We ran r²SCAN on YRu2Sb (Fm-3m) and found that its average volume per atom is 17.5 A^3/atom.
When ZrBr2 (P63/mmc) is calculated with HSE06+D3, the average volume per atom is 23.4 A^3/atom.
We ran r²SCAN on UNi3 (P6_3/mmc, no. 194) and found that its average volume per atom is 13.9 A^3/atom.
We ran r²SCAN on RhSn (P-62m, no. 189) and found that its average volume per atom is 19.5 A^3/atom. In experiments on RhSn (P213), the volume is 16.92 Å³/atom (diffraction).
We ran r²SCAN on SrAg6Al4Ge2O12 (Cm) and found that its average volume per atom is 12.7 A^3/atom.
When Ti3Al2O (P4_132, no. 213) is calculated with r²SCAN, the average volume per atom is 13.6 A^3/atom.
We ran LDA on NaLiBaGa2O2N2 (P2/m, no. 10) and found that its average volume per atom is 12.5 A^3/atom.
We ran r²SCAN+rVV10 on ordered Mg0.25Zn0.75Se (I-42m, no. 121) and found that its average volume per atom is 23.3 A^3/atom.